compound  space group  system  observed  functional  remark  volume per atom [A^3/atom]
Pb₅Hf₃Ti₂O₁₅  No. 160  P = 10 GPa  -  PBEsol  -  13
Ni2FeCo  I-4m2  -  -  LDA  -  10
NaLa₂TlS₄  No. 10  -  -  PBEsol  -  27
LaFeCN  No. 129  -  -  PET-OMat-S (machine-learned potential)  -  12
CoIrAl₂Cu₂  No. 12  -  -  MACE-MPA-0 (machine-learned potential)  -  13
CuGa₂PS₂  No. 119  uniaxial strain ∥ [001]: +4.5%  -  MACE-MPA-0 (machine-learned potential)  -  20
C₃BrN  No. 11  P = 3 GPa  -  HSE06+D3  -  16
LuCoPb  P63/mmc  -  -  r2SCAN  -  20
Pt₂CuGa  No. 123  -  -  HSE06  -  14
Ti₂Ru  No. 164  -  -  MACE-MPA-0 (machine-learned potential)  -  15
Hf₆SnSi  No. 200  -  -  PET-OMAD-S (machine-learned potential)  -  20
ReSn2S2Se4  P3m1  -  -  rev-vdW-DF2  -  23
Hf4MnCu  P4/mmm  -1% uniaxial strain along [100]  -  PBEsol  -  18
NaBrF₂  No. 166  (0001) plane strained biaxially by -3.6%  -  HSE06  -  18
AgZnBi  C2/m  -1.2% biaxial strain in the (010) plane  -  HSE06  -  23
m-HfO₂  -  (001) plane strained biaxially by -0.75%  unstrained HfO2 (P21/c): volume = 11.53 Å³/atom (diffraction)  PET-OMAD-S (machine-learned potential)  -  11
ZrB12  Fm-3m  +2.4% biaxial strain in the (111) plane  unstrained ZrB12 (Fm-3m): volume = 7.82 Å³/atom (293 K, diffraction)  OFR2  -  8
Nb₃Al₂Mo₃  No. 71  -  -  HSE06  -  16
HfTiMoS₆  No. 146  -  -  LDA  doubtful  18
In₄NP₂Sb  No. 156  P3m1 configuration, 40% heteroatomic pairs  -  PBEsol  -  25
Rb₂CrCl₂Br₂  No. 139  -  -  r2SCAN  -  30
Sn₇Pb₆Si  No. 160  -  -  PET-MAD-S 1.6 (machine-learned potential)  -  37
C₂₈H₃₀O₂S₂  No. 2  -  volume = 9.95 Å³/atom (293 K, diffraction)  r²SCAN+D3(BJ)  -  9
Ga₂S₃  No. 166  P = 6 GPa  Ga2S3 (Cc) at ambient pressure: volume = 21.34 Å³/atom (294 K, diffraction)  rVV10  -  18
Ca2IrO4  I4/mmm  -  Ca2IrO4 (P-62m): volume = 11.70 Å³/atom (diffraction)  MACE-MPA-0 (machine-learned potential)  -  13
Co4PtNi4  I4/mmm  +1.2% uniaxial strain along [100]  -  PBEsol  -  11
CsBiS₂  No. 160  -  -  r2SCAN  -  31
HfZrTaSe₆  No. 8  -  -  rVV10  -  25
SrMgO₄  No. 5  (100) plane strained biaxially by +1%  -  HSE06  -  12
Al₂SnGeSb₂Te₈  No. 6  -  -  rev-vdW-DF2  -  30
In4GaB2P7  Imm2  +1% biaxial strain in the (010) plane  -  PET-MAD-S 1.6+D3(BJ) (machine-learned potential)  -  20
NiS₂  No. 164  -  NiS2 (Pa-3): volume = 15.24 Å³/atom (135 K, diffraction)  r²SCAN+D3(BJ)  -  15